{"formula": "GaLiSeS", "sg": "Cm, monoclinic", "xc": "PET-OMAD-S (machine-learned potential)", "transverse speed of sound in a polycrystal [km/s]": 2.081, "elastic Debye temperature [K]": 250.5}
{"formula": "PtTiSi(110) slab", "sg": "F-43m, cubic", "case": "6.3 Å slab", "xc": "PET-MAD-S 1.6 (machine-learned potential)", "surface energy [J/m²]": 2.2}
{"formula": "ordered Mg0.2Hg0.2Zn0.6S", "sg": "Cm, monoclinic", "case": "Hg_Zn^0 (site 3 of 3), simulation box of 30 atoms", "xc": "HSE06@PBE", "computed widest gap near the Fermi level [eV]": 1.937, "computed gap between filled and empty levels [eV]": 1.937}
{"formula": "orthorhombic CsPbBr3", "sg": "Pnma", "xc": "PBEsol", "volume [Å³ per atom]": 37, "experiment": "volume = 39.83 Å³/atom (diffraction)"}
{"formula": "Al12Mo2WTi", "sg": "P-1, triclinic", "xc": "PBE", "density [g/cm³]": 5.057, "mean distance to the nearest neighbour [Å]": 2.674, "lattice constant a [Å]": 4.996, "lattice constant b [Å]": 7.291, "lattice constant c [Å]": 7.422, "mean distance from Ti to its 12 nearest neighbours [Å]": 2.801}
{"formula": "Mg2SnSiN4", "sg": "I-4", "case": "neutral Si vacancy, 40-atom cell", "xc": "PBEsol", "mean outward shift of the defect site's first shell of neighbours [Å]": 0.403, "largest shift of a host atom [Å]": 0.407}
{"formula": "Nb3NaK2S9", "sg": "P3m1, trigonal", "xc": "LDA", "remark": "doubtful: it includes the strain energy of another functional's geometry", "formation energy [eV per atom]": -1.0}
{"formula": "PtSnS4", "sg": "P2/m, monoclinic", "xc": "PBE+D3(BJ)", "volume [Å³ per atom]": 20}
{"formula": "C14 HfAl2", "sg": "P63/mmc", "case": "(10-10) surface, 9.0 Å film", "xc": "PBEsol", "mean distance to the nearest neighbour [Å]": 2.709, "distance between the film's outermost nuclei [Å]": 8.015, "shortest distance between two atoms [Å]": 2.459}
{"formula": "hexagonal antiperovskite Ba3NBi(10-10) slab", "case": "13.5 Å slab", "xc": "PBE", "ionization potential [eV]": 3.1}
{"formula": "Ti2GeO6", "sg": "C2, monoclinic", "xc": "PW91", "remark": "doubtful", "hole mass (harmonic mean over directions) [m_e]": 2.445}
{"formula": "Heusler TaRu2Al", "sg": "Fm-3m", "case": "(110) surface, 4.3 Å film", "xc": "PBEsol", "surface energy [J/m²]": 2.8}
{"formula": "AuAg3", "case": "(111) surface slab, ~7 Å thick", "xc": "PBE+D3(BJ)", "density of states within about 0.2 eV of the Fermi level [states/eV per atom]": 0.484}
{"formula": "NiSi", "case": "(001) surface slab, t ≈ 11 Å, outermost Si atoms replaced with Al", "xc": "PBEsol", "density of states within about 0.2 eV of the Fermi level [states/eV per atom]": 0.359}
{"formula": "AuCuSn2", "case": "(10-10) film, about 7 Å thick", "xc": "revPBE", "density of states within about 0.2 eV of the Fermi level [states/eV per atom]": 0.527}
{"formula": "ordered Sc0.5Ga0.5N(10-10) slab", "sg": "R-3m, rhombohedral", "case": "5.4 Å slab", "xc": "PBEsol", "surface energy [J/m²]": 1.6}
{"formula": "ordered Hf0.5Zr0.5O2(110) slab", "sg": "I41/a, tetragonal", "case": "7.1 Å slab", "xc": "HSE06@PBE", "electron affinity [eV]": 1.4}
{"formula": "Ga4Ti5", "sg": "P63/mcm, hexagonal", "xc": "r²SCAN", "density of states within about 0.4 eV of the Fermi level [states/eV per atom]": 0.987}
{"formula": "Mo3TiCN3", "sg": "P3m1, trigonal", "case": "P_C, 1 out of 4", "xc": "PBEsol", "lattice constant a [Å]": 2.879, "lattice constant c [Å]": 11.26, "mean distance from the doped site to its 6 nearest neighbours [Å]": 2.294, "change in volume per atom [%]": 2.738}
{"formula": "Ta2TiN3(001) slab", "sg": "I4/mmm, tetragonal", "case": "13.0 Å slab", "xc": "vdW-DF-cx", "computed band gap [eV]": 0.0}
{"formula": "HfSiC2", "sg": "R3m, rhombohedral", "case": "Nb_Hf, at a (0001) biaxial strain of +2.25% (ordered structure's axes), site fraction 1/7", "xc": "PBE", "remark": "doubtful", "net spin moment of the cell [μB]": 0.941}
{"formula": "Si3C", "sg": "P-4m2, tetragonal", "xc": "PBEsol", "density of states within about 0.4 eV of the Fermi level [states/eV per atom]": 0.157}
{"formula": "VSi2", "sg": "Fddd, orthorhombic", "xc": "LDA", "density of states within about 0.2 eV of the Fermi level [states/eV per atom]": 0.486}
{"formula": "BiLa2O2", "sg": "I4/mmm, tetragonal", "xc": "SevenNet-l3i5 (machine-learned potential)", "formation energy [eV per atom]": -2.7}